Calculated properties

compound & space group & method & remark & formation enthalpy [eV/atom] & experiment \\
\hline
HfZrSnS$_6$ & P3m1, No. 156 & optB88-vdW & doubtful: it includes the strain energy of another functional's geometry & -1.4 & - \\
indium antimonide & P6$_3$/mmc, No. 194 & PBEsol & - & 0.0 & InSb (F-43m): formation enthalpy = -30.5 kJ/mol \\
YIn$_4$N$_5$ & Immm, No. 71 & PET-OMAD-S (machine-learned potential) & - & -0.3 & - \\
Ag$_8$CrO$_6$ & P6$_3$cm, No. 185 & PBE+U & - & -0.5 & - \\
Sr$_2$Y$_2$CP$_2$ & P$\bar{6}$m2, No. 187 & PBE & - & -0.6 & - \\
CdSn$_5$Se$_6$ & Cmm2, No. 35 & r²SCAN & - & -0.3 & - \\
CuInSn & I4mm & PET-OMat-S (machine-learned potential) & doubtful: it includes the strain energy of another functional's geometry & 0.1 & - \\
YSc$_2$InN$_4$ & I$\bar{4}$m2, No. 119 & PET-OMat-S (machine-learned potential) & - & -1.3 & - \\
GeSSe & P3m1, No. 156 & LDA & - & -0.3 & - \\
PtPd$_2$CoSi$_4$ & Pm, No. 6 & LDA & - & -0.7 & - \\
NiAgCu$_2$ & R3m, No. 160 & SevenNet-l3i5 (machine-learned potential) & - & 0.2 & - \\
ZnAl$_2$ZrN$_4$ & Pm, No. 6 & PET-OMat-S (machine-learned potential) & - & -1.1 & - \\